We ran revPBE+D3(BJ) on the ordered Mg$_{0.5}$Zn$_{0.5}$Se(10-10) surface (space group R-3m, No. 166) (4.4 Å thin film) (remark: doubtful: it includes the strain energy of another functional's geometry) and found that its specific surface energy is 0.81 J/m2. We ran GGA-PBEsol on the point defect N$_\text{O}$ (site 2 of 3) in MgSO$_{4}$ (magnesium sulfate) (space group Pnma, No. 62) (3.12% N doping) and found that its net spin magnetic moment per cell is 1 μB and its maximum local spin moment is 0.502 μB. We ran WC on a (001)-oriented surface of Ni (nickel) (space group Fm-3m, No. 225) (10.6 Å thin film) (remark: doubtful) and found that its magnetic moment per atom is 0.66 μ_B/atom. When the ZnCoTe$_{2}$(10-10) surface (space group P-3m1, No. 164) (14.5 Å thin film) is calculated with GGA-PBEsol, the work function Φ is 4.73 eV. When GaAlNAs (space group P3m1) is calculated with r²SCAN, the mean atomic volume is 16.1 A^3/atom. When AgPt3Au2 (space group C2) is calculated with rev-vdW-DF2, the density of states within about 0.2 eV of the Fermi energy is 0.739 states/eV per atom. We ran LDA on an isolated sheet of alpha-germanium selenide (4-layer slab) and found that its ionization potential (IP) is 4.78 eV. In experiments on GeSe (orthorhombic layered, Pnma), the ionisation energy is 5.48 eV (XPS). When NaCl-type sodium hydride is calculated with r²SCAN, the mean atomic volume is 13.8 A^3/atom. Experimentally, it has a volume of 14.53 Å³/atom (diffraction). We ran r²SCAN on the NbTiSi$_{4}$(110) surface (space group F222, No. 22) (4.1 Å thin film) and found that its specific surface energy is 2.00 J/m2. When the PtRu$_{3}$(100) surface (space group Imm2, No. 44) (6.8 Å thin film) is calculated with LDA, the work function Φ is 4.98 eV. We ran LDA on the point defect Ru$_\text{Ti}$ in Ti$_{2}$ZrHf$_{3}$N$_{6}$ (space group P-1, No. 2) (sublattice concentration 1/4) and found that its density of states within about 0.4 eV of the Fermi energy is 0.377 states/eV per atom. When the ordered Si$_{0.25}$Ge$_{0.75}$(11-20) surface (space group P3m1, No. 156) (8.0-Å-thick slab passivated with hydrogen) is calculated with GGA-PBE, the surface energy γ relative to the bulk crystal and gas-phase H$_{2}$ is 0.290 J/m2.